Computed values

PET-OMAD-S+D3(BJ) (machine-learned potential) gives LaOF [F-43m] an incompressibility of 217 GPa.
MACE-MPA-0 (machine-learned potential) predicts that Cs2AgInF6 [Fm-3m] (on the lattice of Cs2NaInF6) has an incompressibility of 55 GPa.
GGA-PBEsol gives trigonal ordered In₀.₇₅Al₀.₂₅N [P3m1] an incompressibility of 149 GPa.
MACE-MPA-0+D3(BJ) (machine-learned potential) predicts that rhombohedral ScGaAl₂O₆ [R3] has an incompressibility of 211 GPa.
PET-OMat-S (machine-learned potential) predicts that monoclinic Ba₂SiN₂Cl₂ [C2/m] (at 2 GPa) has an incompressibility of 40 GPa.
GGA-PBEsol predicts that cubic ordered Cd₀.₂₅Zn₀.₇₅Te [P-43m] has an incompressibility of 48 GPa.
DFT-LDA gives CsCl-type cobalt monosilicide [Pm-3m] (on the lattice of CoAl) an incompressibility of 174 GPa. Measurements on unstrained CoSi (P213) find a bulk modulus of 207 GPa.
PET-OMat-S+D3(BJ) (machine-learned potential) predicts that rhombohedral gallium monophosphide (GaP) [R-3m] has an incompressibility of 74 GPa. Experimentally, GaP (F-43m) has a bulk modulus of 89.3 GPa.
PET-OMat-S (machine-learned potential) gives cubic Sr₂GaBiO₆ [Fm-3m] an incompressibility of 126 GPa.
EAM (force field) gives L12 Pd₃Fe an incompressibility of 197 GPa. Measurements on it find a bulk modulus of 188 GPa (atomically ordered cubic (Cu3Au type), single crystal, high-pressure single-crystal neutron diffraction).
GGA-PBE gives cubic ScCd [Pm-3m] (on the lattice of ScAg) an incompressibility of 99 GPa.
MACE-MPA-0+D3(BJ) (machine-learned potential) predicts that rhombohedral Li₂HfTeO₆ [R3] has an incompressibility of 128 GPa.
GFN1-xTB (tight binding) gives zincblende gallium mononitride [F-43m] an incompressibility of 97 GPa. Experiment gives GaN (hexagonal, P63mc) a bulk modulus of 188 GPa.
MACE-MPA-0 (machine-learned potential) predicts that hexagonal iron palladium (FePd) [P6₃/mmc] has an incompressibility of 165 GPa.
PET-OMAD-S (machine-learned potential) gives cubic Zr₅SiN₈ [F-43m] an incompressibility of 220 GPa.
SevenNet-l3i5 (machine-learned potential) gives rhombohedral Na₃Ag₂F₅ [R-3m] an incompressibility of 49 GPa.